| compound | symmetry | case | theory | result | observed |
|---|---|---|---|---|---|
| trigonal TiZnAg<sub>2</sub>O<sub>4</sub> | P-3m1 | - | MACE-MPA-0 (machine-learned potential) | energy of formation -1.43 eV per atom | - |
| beta-AlNi | - | - | PET-MAD-S 1.6 (machine-learned potential) | volume 11.7 Å³ per atom | volume = 11.96 Å³/atom (diffraction) |
| trigonal PtVSSe<sub>3</sub> | P3m1 | -4.5% biaxial strain in the (0001) plane | PBE+D3(BJ) | strain normal to the (0001) plane 7.279 % | - |
| Mo | Im-3m | - | PBEsol | density of states within about 0.2 eV of the Fermi level 0.619 states/eV per atom; mean Fermi velocity 8.044 10⁵ m/s; shear modulus (Hill average) 129.2 GPa; Young's modulus (Hill average) 335.8 GPa; elastic constant C11 497.0 GPa; elastic constant C12 171.6 GPa | shear modulus = 125.6 GPa, Young's modulus = 324 GPa (bcc), C11 = 459 GPa (single crystal, 298 K), C12 = 172.92 GPa (bcc) |